Sr2La2O5 (strontium lanthanum oxide) [Cmce] / PBEsol / ρ: 6.34 g/cm3 / formation energy ΔE_cp relative to the most competing phases: 56 meV per atom
matlockite-type lead fluorobromide / HSE06+D3 / atomic volume: 21.6 Å^3/atom [measured: volume 22.10 Å³/atom (diffraction)]
intermetallic Lu3Pd(110) slab [Pnma] / r2SCAN / surface formation energy: 1.25 J m-2
ZnBeGe2N4 [Pc], carriers: holes / HSE06 with spin-orbit coupling where it matters, at 300 K / m*_DOS,h (HSE06): 1.41 m_e
Sc2In2S (scandium indium sulfide) [R-3m], neutral In monovacancy / r2SCAN / net moment change per monovacancy (ΔM_vac): 0.64 μ_B
Zr4Zn2N [Fd-3m], (100) surface / r2SCAN+rVV10 / surface formation energy: 2.27 J m-2
La2Pd5Ge2 (lanthanum palladium germanide) [P4/mmm] / r2SCAN / atomic volume: 19.1 Å^3/atom
K2FeC4O4 [Fddd] / r2SCAN / atomic volume: 16.7 Å^3/atom [measured: volume 16.80 Å³/atom (diffraction)]